1. PdNiGe2 (space group P21/m): PET-OMat-S (machine-learned potential) mean atomic volume 15.2 Å³/atom
2. GST (space group No. 8): DFT (PBEsol) mean atomic volume 29.9 Å³/atom
3. Li4Si2PN3 (space group No. 38): vdW-DF-cx mean atomic volume 17.2 Å³/atom
4. ordered Al3Si0.5Ge0.5 (space group No. 187): PBE+D3(BJ) mean atomic volume 15.9 Å³/atom
5. zinc-blende gallium arsenide: MACE-MPA-0 (machine-learned potential) mean atomic volume 23.6 Å³/atom; vs experimental value: volume 22.59 Å³/atom (diffraction)
6. CdMgZn4Se6 (space group No. 156): r²SCAN+D4 mean atomic volume 24.0 Å³/atom
7. MgCdGa4O8 (space group No. 216): PBE+D3(BJ) mean atomic volume 11.3 Å³/atom
8. NbPSe (space group No. 71): PET-OMat-S (machine-learned potential) mean atomic volume 17.7 Å³/atom; vs experimental value: volume 17.15 Å³/atom (diffraction)
9. ordered Si0.125Ge0.875 (space group No. 215): MACE-MPA-0 (machine-learned potential) mean atomic volume 22.9 Å³/atom
10. Th2S3-type titanium(III) oxide: DFT (PBE) mean atomic volume 9.2 Å³/atom; vs experimental value: Ti2O3 (R-3c): volume 10.44 Å³/atom (diffraction)
11. InGa2As3 (space group No. 44): DFT-LDA mean atomic volume 23.8 Å³/atom
12. half-Heusler titanium cobalt antimonide: DFT (PBEsol) mean atomic volume 16.4 Å³/atom